At the PBE+D3(BJ) level, trigonal ReMo2WS8 in P3m1, #156 (+0.75% biaxial strain in the (0001) plane) shows a volume of 17 Å³ per atom.
At the MACE-MPA-0 (machine-learned potential) level, rhombohedral NbNaO3 in R3c, #161 (remark: without LO-TO splitting) shows a highest zone-center phonon of 884 cm⁻¹.
According to HSE06@PBE, a two-dimensional (2D) nanosheet of Ga4TeSeS2 (remark: doubtful) has an ionization energy of 5.7 eV.
At the PET-OMat-S (machine-learned potential) level, Co2PtNiSi4 in Pm shows a volume of 13 Å³ per atom.
According to r²SCAN+D3(BJ)-ATM, WMoS2Se2 in P-6m2 (remark: doubtful) has a mean electronic relative permittivity of 11.71 and a long-wavelength refractive index (mean over directions) of 3.423.
According to LDA, Cs2MnCl6 in Fm-3m has a magnetic moment of 0.3 μB per atom.
At the r2SCAN level, monoclinic Pb2SiC in Cm, #8 shows a density of 7.967 g/cm³, a mean distance to the nearest neighbour of 2.205 Å, a lattice constant a of 11.76 Å, a lattice constant b of 3.674 Å, a lattice constant c of 8.962 Å and a β of the conventional cell of 101.8 °.
According to PBE+D3(BJ), orthorhombic AuAgLi3H5 in Imm2, #44 has a formation energy of -0.2 eV per atom.
In the lab, unstrained ZrS3 (monoclinic ZrS3 type, P21/m) shows a highest zone-centre phonon of 527 cm⁻¹ (Raman spectroscopy). According to rVV10, ZrS3 in P21/m (+2% biaxial strain in the (001) plane) (remark: without LO-TO splitting) has a highest zone-center phonon of 501 cm⁻¹.
In the lab, InS (Pnnm) shows a formation enthalpy of -33 kcal/mol, or -0.716 eV/atom (298 K). According to PET-OMat-S (machine-learned potential), hexagonal InS in P63/mmc, #194 (started as wurtzite) (remark: doubtful: it includes the strain energy of another functional's geometry) has a formation energy of -0.3 eV per atom.
According to PBE+D3(BJ), VSnS4 in P-3m1 (on the lattice of VSnSe4) has a mean distance to the nearest neighbour of 2.515 Å and a mean distance from the S site to its 3 nearest neighbours of 2.516 Å.
At the PBE+D3(BJ) level, tetragonal HgZnI4 in P-4m2, #115 (-1.6% uniaxial strain along [100]) (remark: without LO-TO splitting) shows a highest zone-center phonon of 198 cm⁻¹.
According to MACE-MPA-0 (machine-learned potential), cubic NiScSb in F-43m, #216 (on the lattice of LuNiSb) (remark: without LO-TO splitting) has a highest zone-center phonon of 201 cm⁻¹.
At the PET-OMat-S (machine-learned potential) level, delafossite CuInO2 in R-3m shows a lowest optical phonon at the zone centre (negative if imaginary) of 125.9 cm⁻¹.
According to PBEsol, tetragonal PdNiCo10Fe2Mn2 in I4/mmm, #139 (+2% biaxial strain in the (001) plane) has a lattice constant a of 5.085 Å, a lattice constant c of 13.57 Å, a density of 9.239 g/cm³, a mean distance to the nearest neighbour of 2.452 Å, a shortest distance from Mn to its first shell of neighbours of 2.434 Å and a longest distance from Mn to its first shell of neighbours of 2.543 Å.
At the LDA level, trigonal W4SeTe7 in P3m1, #156 shows a calculated band gap of 0.6 eV.
At the PBE level, orthorhombic SbFeCTe in Pmn21, #31 (on the lattice of RuFeCTe) shows a density of states within about 0.2 eV of the Fermi level of 0.473 states/eV per atom and a largest spin moment on one atom of 0.342 μB.
According to MACE-MPA-0 (machine-learned potential), Au7Zn in P2/m has a shear modulus (Hill average) of 17.07 GPa and a Young's modulus (Hill average) of 48.99 GPa.
At the PW91 level, Ga2AlN3 in P3m1 shows an electron effective mass of 0.19 electron masses.
According to r2SCAN, tetragonal SnNbSr2O6 in P4/mmm, #123 has a formation energy of -2.8 eV per atom.
According to PBEsol, Hf4In2CN in P-3m1 has a density of 12.00 g/cm³, a mean distance to the nearest neighbour of 2.444 Å, a lattice constant a of 3.261 Å, a lattice constant c of 14.58 Å and a mean distance from the Hf site to its 3 nearest neighbours of 2.237 Å.
According to PET-OMat-S (machine-learned potential), RuNiCuAl3 in P4mm has an elastic constant C44 of 100.1 GPa, a Poisson's ratio (Hill average) of 0.284, a longitudinal speed of sound in a polycrystal of 6.255 km/s, a transverse speed of sound in a polycrystal of 3.434 km/s and an elastic Debye temperature of 484.8 K.
At the PET-OMAD-S (machine-learned potential) level, rhombohedral B2NP in R3m, #160 (-2.4% biaxial strain in the (0001) plane, other dimensions held) (remark: without LO-TO splitting) shows a highest zone-center phonon of 1025 cm⁻¹.
At the revTPSS level, hexagonal FeSe (-0.75% biaxial strain in the (0001) plane) shows a density of states within about 0.2 eV of the Fermi level of 1.010 states/eV per atom, a mean Fermi velocity of 3.183 10⁵ m/s, a spin polarisation near the Fermi level of -42.48 % and a largest spin moment on one atom of 2.372 μB.